Calculated properties

YTaO4 (P-4m2) (at 4 GPa) was studied in GW (G0W0 from PBE), where its computed smallest direct gap equals 4.080 eV. When YTaO4 (C2/c) at ambient pressure is measured, the band gap is 5.0 eV (transmittance).
Within LDA, cubic Laves phase Au2Pb (under biaxial strain of +2.4% in the (110) plane) is found to have a mean in-plane stress, positive in tension of 3.306 GPa.
Within MACE-MPA-0 (machine-learned potential), orthorhombic ordered Cd0.5Mg1.5SnO4 (Imm2) is found to have a shear modulus (Hill average) of 55.39 GPa and a Young's modulus (Hill average) of 145.2 GPa.
Within PBE, Hf2CN (C2/m) is found to have a computed band gap of 0.00 eV.
WMoN2 (Imm2) was studied in PBE, where its volume equals 10.3 Å³/atom.
NiAs-type zirconium monotelluride was studied in revPBE, where its volume equals 24.3 Å³/atom. Experiment gives it a volume of 22.75 Å³/atom (diffraction).
KInF4 (I-4m2) was studied in r2SCAN, where its mean electron mass equals 0.72 m_e.
Within HSE03, Sr2GeCrO6 (P-3m1) is found to have a largest spin moment on one atom of 1.789 μB.
Within SevenNet-l3i5 (machine-learned potential), WMo3N2 (C2/m) (+2% biaxial strain in the (010) plane, other dimensions held) is found to have an energy relative to the unstrained cell of 15.12 meV/atom and a mean in-plane stress, positive in tension of 9.082 GPa.
A sheet of HfTiS2Se2 (+1.5% uniaxial strain along a shortest lattice vector, other dimensions held) was studied in r2SCAN, where its mean distance to the nearest neighbour equals 2.508 Å, its height between the outermost atoms equals 2.957 Å, its shortest distance from S to its first shell of neighbours equals 2.458 Å and its longest distance from S to its first shell of neighbours equals 2.515 Å.
monoclinic SnSSe (Cm) (under biaxial strain of -1.6% in the (001) plane) was studied in PBE+D3(BJ), where its mean electron mass equals 0.39 m_e.
Within PET-OMAD-S (machine-learned potential), orthorhombic ordered In0.5Ga0.5As0.5P0.5 (Pmm2) is found to have an elastic Debye temperature of 290.9 K.